crystal & symmetry & case & method & remark & result & experiment \\
\hline
Co10SnB3 & Fm-3m & - & r²SCAN & - & formation energy -0.04 eV/atom & - \\
Li2InAlTe4 & I-4 & - & HSE06+D3 & - & magnetic moment 0.00 μB/atom & - \\
Nb48Si15As & P1 & (100) surface & r²SCAN & - & surface energy 2.50 J/m2 & - \\
CoGaSn & F-43m & interstitial C & r²SCAN & - & binding energy of one added C atom -2.36 eV; volume that one added C atom takes up 13.7 Å³; change of the cell's net moment with one C atom added 0.00 μB & - \\
NaYI4 & P2/c & (120) surface & r²SCAN & - & surface energy 0.15 J/m2 & - \\
Ir2Ge3 & R-3c & - & RPBE & −0.09 eV on another face & adsorption energy of H less that of OH by RPBE 0.14 eV & - \\
Sr3Ga3SbSi2O14 & P321 & - & an estimate of Ce³⁺'s light (r2SCAN+U ΔSCF and a learned potential's force constants) & - & estimated Stokes shift of Ce³⁺ 0.39 eV; estimated width of each of Ce³⁺'s two emission bands at 300 K 253 meV & - \\
BaBi3 & Pm-3m & (110) surface & r²SCAN & - & work function 3.70 eV & - \\
Mg7CdZn24O32 & P1 & - & r2SCANh & - & magnetic moment 0.00 μB/atom & - \\
YMo16O44 & R-3 & - & r²SCAN & - & shear modulus 32 GPa; Young's modulus 75 GPa & - \\
akimotoite (magnesium metasilicate) & - & S_i & r²SCAN & - & binding energy of one added S atom -7.27 eV; volume that one added S atom takes up 27.1 Å³; change of the cell's net moment with one S atom added 0.00 μB & - \\
SrZn7O8 & P3m1 & - & HSE06 & - & computed band gap 2.68 eV & - \\
ScSb3Te6 & R-3m & - & r2SCAN+rVV10 & - & computed excess of a free layer's least direct gap over its band gap 0.23 eV; depth of a free layer's highest filled level below the vacuum's 5.30 eV; step in the vacuum level across a free layer 0.00 eV; computed excess of a free layer's band gap over the crystal's 0.16 eV; net moment of a free layer 0 μB per nm² & - \\
Ti8C7N & Fm-3m & - & r²SCAN & - & bulk modulus 269 GPa & - \\
Bi7HfSb24S48 & Cm & - & r2SCAN+rVV10 & - & formation energy -0.37 eV/atom & - \\
Hf7IrPd16Sn8 & Fm-3m & - & r²SCAN & - & formation energy -0.63 eV/atom & - \\
CuCd2InS4 & Pmn21 & - & r²SCAN & - & density 4.75 g/cm³; energy above competing phases 9 meV/atom; cohesive energy 3.25 eV/atom & - \\
Ta2V3Mn & R-3m & (12-32) surface, without spin polarization & r²SCAN & - & surface energy 3.46 J/m2 & - \\
SrRh2B2 & Fddd & - & PBEsol & - & bulk modulus 155 GPa & - \\
Pd8CuAu2 & C2/m & (31-1) surface & r²SCAN & - & surface energy 1.60 J/m2 & - \\
Ba3Rh4Ge16 & I4/mmm & - & r2SCAN+rVV10 & - & volume 20.6 Å³/atom & volume 20.64 Å³/atom (293 K, diffraction) \\
Tb10Si3Sb3 & P-62m & - & r2SCAN+rVV10 & - & elongation of the equilibrium shape 1; flatness of the equilibrium shape 1.16; share of the equilibrium shape on its main form of face 34 %; mean surface energy of the equilibrium shape 1.30 J/m²; formation energy of a 5 nm particle -0.686 eV per atom; sphericity of the equilibrium shape 0.96 & - \\
Lu2MgS4 thiospinel & - & - & PBEsol ΔSCF, scaled to measurement & - & estimated energy of Ce³⁺'s lowest 4f-5d absorption 2.49 eV & - \\
manganese bismuth telluride & R-3m & (0001) surface & r2SCAN+rVV10 & - & ionization potential 5.04 eV & - \\